Q: What does SevenNet-l3i5 (machine-learned potential) give for ZnCd5SnO8 (Immm) (remark: doubtful: the cell is unstable against strain in DFT)?
A: The Hill-averaged shear modulus GH is 23.99 GPa, the E_VRH is 66.76 GPa, the polycrystalline Poisson's ratio ν (Hill average) is 0.392, the vL (polycrystal) is 4.401 km/s, the transverse elastic wave velocity in the polycrystal is 1.857 km/s and the Debye temperature from elastic constants is 259.9 K.

Q: What does DFT-r2SCAN give for CaFeNiAs2 (I-4m2) (remark: not the ground state)?
A: The magnetization M is 0.50 μB per atom.
Measurements on CaFeNiAs2 (alloy, I4/mmm) find a saturation moment per atom of 0.04 μB (1.8 K, SQUID magnetization isotherm).

Q: What does DFT-HSE06 give for the (11-20) facet of barium metatantalate (P-31m) (10.7 Å film)?
A: The E_vac − E_VBM is 8.22 eV.

Task: estimate the DFT-PBEsol result for Mn on the Ni site in HfNbNiSi2 (C2/m) (1 in 6).
Answer: electronic DOS in a window of about ±0.4 eV centered on the Fermi energy 0.530 states/eV per atom

Task: estimate the GFN1-xTB (tight binding) result for AlGa4NP4 (Cm).
Answer: volume per atom 20.2 Å³/atom

Task: estimate the DFT-PBEsol result for Ca2Hg2Zn3S7 (Cm).
Answer: volume per atom 23.7 Å³/atom

Q: What does DFT-HSE06 give for a neutral missing Sr atom (11-fold site) in Sr6RhGa2 (P31m) (27-atom cell, from the pure elements) (remark: doubtful: it includes the strain energy of another functional's geometry)?
A: The defect formation energy is 1.17 eV.

Task: estimate the DFT-HSE06 result for the (10-10) facet of Ti6CuTe2 (P-62m) (12.2 Å film).
Answer: work function 3.69 eV

Q: What does SevenNet-0 (machine-learned potential) give for Cu substituting for Pd (next to 4 Ca and 8 Pd) in CaTaPd6 (P4/mmm) (1 in 24)?
A: The energy of substitution is 0.79 eV.

Task: estimate the DFT-HSE06 result for the (100) facet of BaMgS2 (Pnma) (14.3 Å film).
Answer: E_vac − E_VBM 5.59 eV

Q: What does rev-vdW-DF2 give for Sn2PtS4Se2 (Cm)?
A: The E_form is -0.46 eV atom⁻¹.

Q: What does rev-vdW-DF2 give for a neutral Ba vacancy (3-fold site) in Ba8RhAu4 (R-3m) (26-atom cell, from the pure elements) (remark: doubtful: it includes the strain energy of another functional's geometry)?
A: The defect formation energy is 1.72 eV.